First-principles data

crystal & symmetry & case & method & remark & result & observed \\
\hline
CoRu & No. 166 & - & r2SCAN & not the ground state; doubtful: it includes the strain energy of another functional's geometry & energy relative to the Pm structure 23.62 meV/atom & - \\
rock-salt LaSb & No. 225 & biaxially strained by -1% in the (001) plane & vdW-DF2 & - & volume 37.5 Å³ per atom & unstrained LaSb (Fm-3m): volume = 33.93 Å³/atom (diffraction) \\
MoO6Se & No. 38 & - & revTPSS & doubtful: it includes the strain energy of another functional's geometry & energy of formation -0.86 eV per atom & - \\
Pb4S3Se & No. 44 & - & LDA & doubtful & hole mass (harmonic mean over directions) 0.181 m_e & - \\